Task: estimate the r²SCAN result for cubic MnV₄W [F-43m].
Answer: volume 13.9 Å^3/atom

Task: estimate the GGA-PBEsol result for tetragonal magnesium oxide [P4₂/mnm].
Answer: volume 12.4 Å^3/atom
In experiments on MgO (Fm-3m), the volume is 9.31 Å³/atom (296 K, diffraction).

Task: estimate the r²SCAN result for Au2AgSn3In2 [P-4m2].
Answer: volume 22.5 Å^3/atom

Q: What does HSE give for monoclinic Hf₂ZrIr₆Pt₃ [C2/m] ((001) biaxial strain, ε = +0.75%)?
A: The volume is 15.6 Å^3/atom.

Task: estimate the rVV10 result for C4F12P2 [P-1] (at 1.5 GPa).
Answer: volume 12.2 Å^3/atom

Q: What does rigid-ion Morse (force field) give for monoclinic SnSi₃O₈ [C2/m]?
A: The volume is 9.2 Å^3/atom.

Task: estimate the PBEsol+D3 result for orthorhombic CsBrF₂ [Pnnm] (8 GPa).
Answer: volume 18.9 Å^3/atom

Task: estimate the MACE-MPA-0 (machine-learned potential) result for rhombohedral HgAsP [R3m] (remark: doubtful: it relaxed to a cell whose proportions differ from the given one's by over 8%).
Answer: volume 28.7 Å^3/atom

Task: estimate the GGA-PBEsol result for orthorhombic LaYOs₂Ge₂Si₄ [Amm2].
Answer: volume 18.0 Å^3/atom

Q: What does r2SCAN+D3(BJ) give for monoclinic SrZrP₂O₈ [C2/m]?
A: The volume is 13.7 Å^3/atom.

Task: estimate the vdW-DF-cx result for rhombohedral graphite (carbon) (1 GPa).
Answer: volume 8.4 Å^3/atom
In the lab, C (R-3m) at ambient pressure shows a volume of 8.74 Å³/atom (diffraction).

Q: What does GGA-PBEsol give for silver (uniaxial [111] strain of +1.6%)?
A: The volume is 16.8 Å^3/atom.
Experimentally, unstrained Ag (Fm-3m) has a volume of 17.05 Å³/atom (293 K, diffraction).

Task: estimate the HSE result for Sr4MgCdP2As2 [Pm].
Answer: volume 28.2 Å^3/atom

Task: estimate the HSE result for KTaO3 [Cmmm].
Answer: volume 13.4 Å^3/atom
Experimentally, KTaO3 (Pm-3m) has a volume of 12.69 Å³/atom (298 K, diffraction).

Q: What does r²SCAN give for monoclinic YO₂ [C2/m]?
A: The volume is 12.9 Å^3/atom.
Experimentally, YO2 (P21/c) has a volume of 17.16 Å³/atom (diffraction).

Task: estimate the BLYP result for rhombohedral LiLu₂NbO₆ [R3].
Answer: volume 13.7 Å^3/atom